Computed values

HSE06 hybrid DFT predicts that ZrPtRuZn in F-43m, No. 216 has a volume of 15.7 Å³/atom.
PET-OMAD-S (machine-learned potential) predicts that CaHg$_2$ in C2/m, No. 12 has a volume of 24.2 Å³/atom.
r2SCAN+rVV10 gives Cu2CdPbSe2Te2 in Fmm2 (at 2 GPa) a volume of 26.8 Å³/atom.
BEEF-vdW gives Ga$_6$ScAlO$_{12}$ in R-3, No. 148 a volume of 10.5 Å³/atom.
LAK predicts that Sc2HfNbGe2 in P-4m2 has a volume of 20.4 Å³/atom.
r2SCAN meta-GGA predicts that Sn3NiN in Cmcm has a volume of 17.3 Å³/atom.
DFT (PBEsol) predicts that ordered In$_{0.4}$Ga$_{0.4}$Al$_{0.2}$N in R3m, No. 160 has a volume of 12.8 Å³/atom.
AM05 gives Cs$_2$MoOBr$_5$ in I4mm, No. 107 (under biaxial strain of +3% in the (001) plane) a volume of 35.6 Å³/atom.
PET-MAD-S 1.6 (machine-learned potential) predicts that CsRb$_2$InBr$_4$ in P2/m, No. 10 (uniaxial strain ε = +2.4% along [010]) has a volume of 42.3 Å³/atom.
r2SCAN meta-GGA gives TiCrNiAl in F-43m, No. 216 (uniaxial strain ε = +2.4% along [001]) a volume of 14.1 Å³/atom.
DFT-LDA predicts that wurtzite MgSe in P63mc has a volume of 25.3 Å³/atom.
rev-vdW-DF2 gives Rb$_2$TlTaSe$_4$ in I-42m, No. 121 a volume of 34.0 Å³/atom.
DFT (PBEsol) gives RbH$_2$SeI in Pmma, No. 51 a volume of 31.5 Å³/atom.
MS-PBEl gives W$_2$GaC in P6$_3$/mmc, No. 194 (P = 3 GPa) a volume of 13.0 Å³/atom.
DFT (PBEsol) predicts that Cs$_2$PbF$_6$ in P-3m1, No. 164 has a volume of 19.8 Å³/atom.
CAM-B3LYP gives AcAgOTe in P4/nmm, No. 129 a volume of 24.4 Å³/atom.
DFT (PBEsol) predicts that Ba2FeH6 in Fm-3m has a volume of 13.1 Å³/atom.
PET-OMat-S (machine-learned potential) gives Ti$_2$RuSi$_2$ in Immm, No. 71 a volume of 14.9 Å³/atom.
DFT (PBEsol) predicts that Zn$_3$Cu in P6$_3$/mmc, No. 194 has a volume of 13.0 Å³/atom.
DFT-LDA predicts that ordered Hf$_{0.25}$Zr$_{0.5}$Ti$_{0.25}$N in P-6m2, No. 187 has a volume of 10.9 Å³/atom.
DFT (PBEsol) predicts that Na$_3$Br$_2$Cl in Cmcm, No. 63 has a volume of 24.8 Å³/atom.
PET-OMat-S (machine-learned potential) gives ordered YTe$_{0.5}$Se$_{0.5}$ in R3m, No. 160 (uniaxial strain ε = -0.75% along [11-20]) a volume of 26.6 Å³/atom.
HSE06 hybrid DFT gives Ba$_2$CaS$_3$ in P-3m1, No. 164 a volume of 29.4 Å³/atom.
DFT-LDA predicts that CdSb2PbO6 in R3 has a volume of 14.7 Å³/atom.
GFN1-xTB (tight binding) predicts that ordered Ge$_{0.5}$Si$_{2.5}$N$_4$ in F-43m, No. 216 (uniaxial strain ε = +1.6% along [111]) has a volume of 9.3 Å³/atom.
MACE-MPA-0+D3(BJ) (machine-learned potential) gives HSbS$_2$ in C2/m, No. 12 (under biaxial strain of +2.4% in the (010) plane) a volume of 22.4 Å³/atom.
r2SCAN meta-GGA gives KLaSTe in R3m a volume of 33.8 Å³/atom.
MS1 gives ordered Sc$_{0.4}$In$_{0.2}$Al$_{0.4}$N in I4mm, No. 107 a volume of 10.7 Å³/atom.
N12 gives ordered LiBeP$_{0.5}$As$_{0.5}$ in P-6m2, No. 187 a volume of 13.7 Å³/atom.
PET-OMat-S (machine-learned potential) predicts that dititanium nitride in P-31m, No. 162 has a volume of 12.3 Å³/atom. As measured, Ti2N (I41/amd) has a volume of 12.58 Å³/atom (diffraction).
PET-OMat-S (machine-learned potential) gives V$_4$FeW$_3$ in Im-3m, No. 229 a volume of 14.0 Å³/atom.
HSE06 hybrid DFT predicts that LaLuSe$_2$F$_2$ in Amm2, No. 38 has a volume of 23.9 Å³/atom.